{"compound": "C8H10N14O4", "space_group": "P-1", "system": "(001)-plane biaxial strain: +2%", "lab value": "unstrained C8H10N14O4 (P-1): volume = 9.96 Å³/atom (150 K, diffraction)", "method": "rVV10", "volume [Å³ per atom]": 9.9}
{"compound": "IrWO4", "space_group": "Cmmm", "system": "(100)-plane biaxial strain: +1%", "method": "LAK", "calculated band gap [eV]": 0.00}
{"compound": "Hg3PbTeSe3", "space_group": "Cm", "method": "M08-SO", "calculated smallest direct gap [eV]": 2.759}
{"compound": "MgB4", "space_group": "Pnma", "method": "hybrid DFT (HSE06)", "longest distance from B to its first shell of neighbours [Å]": 1.819}
{"compound": "Pd2Co7", "space_group": "P-62m", "method": "DFT-PBEsol", "lowest optical phonon at the zone centre (negative if imaginary) [cm⁻¹]": 60.20}
{"compound": "C6H4N2O4", "space_group": "P2_1/c", "system": "external pressure of 1.5 GPa", "method": "r2SCAN+D4", "remark": "doubtful", "hole mass (harmonic mean over directions) [m_e]": 4.163}
{"compound": "GaCo6Fe5", "space_group": "Cmmm", "method": "DFT (r2SCAN)", "density of states within about 0.4 eV of the Fermi level [states/eV per atom]": 0.274, "spin polarisation near the Fermi level [%]": 9.17, "shear modulus (Hill average) [GPa]": 118.6, "Young's modulus (Hill average) [GPa]": 297.6, "largest spin moment on one atom [μB]": 3.092, "Poisson's ratio (Hill average)": 0.255}
{"compound": "Sc4InC2Pb", "space_group": "P-6m2", "method": "r2SCAN-L", "density of states within about 0.2 eV of the Fermi level [states/eV per atom]": 0.358}
{"compound": "Ni2Pt3Fe", "space_group": "Cmmm", "method": "SevenNet-0 (machine-learned potential)", "formation energy [eV per atom]": -0.14}
{"compound": "Zn2Pd2Co2ZrHf", "space_group": "P-4m2", "method": "DFT (r2SCAN)", "density of states within about 0.2 eV of the Fermi level [states/eV per atom]": 0.588}
{"compound": "AgAu4PdSn2", "space_group": "Pmm2", "method": "PET-MAD-S 1.6 (machine-learned potential)", "remark": "without LO-TO splitting", "highest zone-center phonon [cm⁻¹]": 153}
{"compound": "InCo2Mn", "space_group": "Fm-3m", "method": "hybrid DFT (HSE06)", "remark": "doubtful", "shear modulus (Hill average) [GPa]": 58.44, "Young's modulus (Hill average) [GPa]": 143.5, "elastic constant C11 [GPa]": 128.9, "elastic constant C12 [GPa]": 67.46, "elastic constant C44 [GPa]": 89.78, "Poisson's ratio (Hill average)": 0.228}